Simulation summary

Formula & Space group & System & Functional & Remark & Calculated smallest direct gap [eV] & expt. \\
\hline
Pb4S2SeTe & R3m & (11-20) surface, 11.0 Å film & BLYP & - & 0.956 & - \\
Mg$_2$SO(110) surface & P4/mmm & 19.4 Å film & LAK & - & 3.869 & - \\
rock-salt BaS & Fm-3m & (001) surface, 19.3 Å film & HSE06@PBE & - & 2.992 & bulk BaS (NaCl type, Fm-3m): smallest direct gap = 3.94 eV (single crystal, 2 K, direct gap at X point) \\
In$_3$P$_2$Sb & Imm2 & - & PBEsol+D3(BJ) & doubtful: the gap is so narrow that the bands may be crossed or inverted & 0.101 & - \\
AlIn$_2$N$_3$(010) surface & Imm2 & 5.1 Å film & HSE06@PBE & - & 1.573 & - \\
rubidium hexaiodoplatinate(IV) & Fm$\bar{3}$m & (111) surface plane, 12.9 Å film & PBEsol & - & 0.587 & bulk Rb2PtI6 (Fm-3m): optical gap = 1.33 eV (powder) \\
GeSc$_2$SeTe$_3$(100) surface & Imm2 & 14.5 Å film & PBE & - & 0.713 & - \\
Pb2SSe & P4mm & (110) surface, 18.4 Å film & PBE & - & 1.017 & bulk PbS0.5Se0.5 (alloy, Fm-3m): band gap = 0.33 eV (300 K) \\
Bi2Te3 & R-3m & sheet, 2 layers & HSE06@PBE & - & 0.865 & bulk Bi2Te3 (R-3m): smallest direct gap = 0.18 eV \\
ordered KCl$_{0.5}$I$_{0.5}$(11$\bar{2}$0) surface & R$\bar{3}$m & 6.8 Å film & HSE06@PBE & - & 4.569 & - \\
KO$_3$Br & R3m & - & HSE06@PBE & - & 5.253 & - \\
ScGe2SbSe5 & P3m1 & - & rev-vdW-DF2 & - & 0.653 & - \\